DFT results

| Compound | Space group | Case | Functional | Volume [Å^3/atom] | measured |
|---|---|---|---|---|---|
| Pd3In | Pm-3m | (111) biaxial strain, ε = -1.5% | r²SCAN+SOC | 15.7 | - |
| Ni5AuSn6 | R-3 | (0001) biaxial strain, ε = -0.75% | HSE06 | 17.7 | - |
| BaAg2PtAu | I4mm | - | HSE06 | 23.6 | - |
| ScAlO3 | P21/m | (100) biaxial strain, ε = -1.5% | LDA | 11.3 | unstrained ScAlO3 (Pnma): volume = 9.30 Å³/atom (293 K, diffraction) |
| DyIrSi3 | I4mm | -2% uniaxial strain along [100] | PET-OMat-S (machine-learned potential) | 17.1 | - |
| spinel CdIn2O4 | Fd-3m | - | MS1 | 14.2 | volume = 13.75 Å³/atom (diffraction) |
| In4NPAs2 | R3m | -1% uniaxial strain along [1-100] | LDA | 23.5 | - |
| RbK2NaI4 | P2/m | - | rSCAN | 43.6 | - |